DFT results

Q: What does r2SCAN give for CsNaPdP2 in C2/m?
A: The electronic permittivity is 5.56.

Q: What does r2SCAN give for Lu₂AgCuTe₄ in No. 8?
A: The electronic permittivity is 9.93.

Task: estimate the r2SCAN result for Ba₃Zr₂Se₃S₄ in No. 139.
Answer: electronic permittivity 7.64

Q: What does r2SCAN give for Y3GaS6 in Cmc21?
A: The electronic permittivity is 5.95, the lowest optical vibration at Γ is 83 cm⁻¹, the highest vibration at Γ, with the longitudinal shift is 386 cm⁻¹ and the mean frequency of the polar vibrations is 195 cm⁻¹.

Q: What does r2SCAN give for Zr₃GeO₈ in No. 121?
A: The electronic permittivity is 4.79, the lowest optical vibration at Γ is 134 cm⁻¹ and the highest vibration at Γ, with the longitudinal shift is 797 cm⁻¹.

Task: estimate the r2SCAN result for Sr₃As₁₁P₃ in No. 1.
Answer: electronic permittivity 9.02

Task: estimate the r2SCAN result for TlAgTe in No. 216.
Answer: electronic permittivity 19.02, lowest optical vibration at Γ 61 cm⁻¹, highest vibration at Γ, with the longitudinal shift 94 cm⁻¹ and mean frequency of the polar vibrations 61 cm⁻¹

Q: What does r2SCAN give for K₃Ba₃AsP₂ in No. 189?
A: The electronic permittivity is 7.10.

Task: estimate the r2SCAN result for FeSi-type OsSi in No. 198.
Answer: electronic permittivity 21.00, lowest optical vibration at Γ 125 cm⁻¹ and highest vibration at Γ, with the longitudinal shift 507 cm⁻¹

Task: estimate the r2SCAN result for MgAl₂Se₂S₂ in No. 166.
Answer: electronic permittivity 4.86

Task: estimate the r2SCAN result for Rb₆W₂MoO₁₂ in No. 12.
Answer: electronic permittivity 2.56, lowest optical vibration at Γ 39 cm⁻¹ and highest vibration at Γ, with the longitudinal shift 937 cm⁻¹

Task: estimate the r2SCAN result for Ga₂Se₂S in No. 44.
Answer: electronic permittivity 6.44

Task: estimate the r2SCAN result for defect chalcopyrite CdAl₂Te₄.
Answer: electronic permittivity 7.16

Task: estimate the r2SCAN result for Ba2GeSe4 in P21/m.
Answer: electronic permittivity 5.50

Q: What does r2SCAN give for MoO3 in Ima2?
A: The electronic permittivity is 5.48.
Experiment gives MoO3 (Pnma) an electronic permittivity of 5.31.

Task: estimate the r2SCAN result for BaBeGeO4 in Cm.
Answer: electronic permittivity 3.00, lowest optical vibration at Γ -24 cm⁻¹ and highest vibration at Γ, with the longitudinal shift 927 cm⁻¹

Q: What does r2SCAN give for La₄Ti₃O₁₂ in No. 148?
A: The electronic permittivity is 5.50, the lowest optical vibration at Γ is 86 cm⁻¹, the highest vibration at Γ, with the longitudinal shift is 756 cm⁻¹ and the mean frequency of the polar vibrations is 131 cm⁻¹.

Task: estimate the r2SCAN result for CsCuO in Cmcm.
Answer: electronic permittivity 3.95

Q: What does r2SCAN give for Na2BaMgV2O8 in P-3?
A: The electronic permittivity is 3.27, the lowest optical vibration at Γ is 67 cm⁻¹ and the highest vibration at Γ, with the longitudinal shift is 952 cm⁻¹.

Task: estimate the r2SCAN result for NaTaO₃ in No. 148.
Answer: electronic permittivity 3.50, lowest optical vibration at Γ 117 cm⁻¹ and highest vibration at Γ, with the longitudinal shift 807 cm⁻¹

Task: estimate the r2SCAN result for BaCa₂GeF₂ in No. 164.
Answer: electronic permittivity 6.46, lowest optical vibration at Γ 71 cm⁻¹, highest vibration at Γ, with the longitudinal shift 370 cm⁻¹, lowest polar vibration 71 cm⁻¹ and static birefringence 0.13

Task: estimate the r2SCAN result for Ba2ZnMoO6 in Fm-3m.
Answer: electronic permittivity 4.93, lowest optical vibration at Γ 120 cm⁻¹, highest vibration at Γ, with the longitudinal shift 779 cm⁻¹ and mean frequency of the polar vibrations 157 cm⁻¹

Q: What does r2SCAN give for KLi2In2As3 in P-4m2?
A: The electronic permittivity is 9.26, the lowest optical vibration is 51 cm⁻¹, the highest vibration at Γ, with the longitudinal shift is 411 cm⁻¹ and the frequency of K in step with its own copies is 76 cm⁻¹.

Task: estimate the r2SCAN result for LiTaN₂ in No. 141.
Answer: electronic permittivity 9.94

Task: estimate the r2SCAN result for Cd₃I₄Cl₂ in No. 59.
Answer: electronic permittivity 4.29

Task: estimate the r2SCAN result for rhombohedral LaOF in No. 166.
Answer: electronic permittivity 3.13, lowest optical vibration at Γ 90 cm⁻¹, highest vibration at Γ, with the longitudinal shift 547 cm⁻¹ and least principal static permittivity 7.09

Q: What does r2SCAN give for NaAlTe₂ in No. 140?
A: The electronic permittivity is 6.62.

Task: estimate the r2SCAN result for BaSr₂Ti₂O₇ in No. 139.
Answer: electronic permittivity 5.01, lowest optical vibration at Γ 21 cm⁻¹, highest vibration at Γ, with the longitudinal shift 690 cm⁻¹ and lowest polar vibration 21 cm⁻¹

Task: estimate the r2SCAN result for scheelite-type AgTcO₄.
Answer: electronic permittivity 5.12, lowest optical vibration 70 cm⁻¹, highest vibration at Γ, with the longitudinal shift 918 cm⁻¹ and width of negative permittivity between 770 and 1250 cm⁻¹ 42 cm⁻¹

Task: estimate the r2SCAN result for CuC₄N₃ in No. 46.
Answer: electronic permittivity 4.07

Q: What does r2SCAN give for RbVCl6 in R-3?
A: The electronic permittivity is 5.27.

Q: What does r2SCAN give for Pb₃MgNb₂O₉ in No. 65?
A: The electronic permittivity is 6.51, the lowest optical vibration at Γ is -173 cm⁻¹ and the highest vibration at Γ, with the longitudinal shift is 833 cm⁻¹.
Experiment gives Pb3MgNb2O9 (cubic perovskite (average), B-site disordered relaxor, Pm-3m) an electronic permittivity of 5.83 (single crystal, fit of IR reflectivity).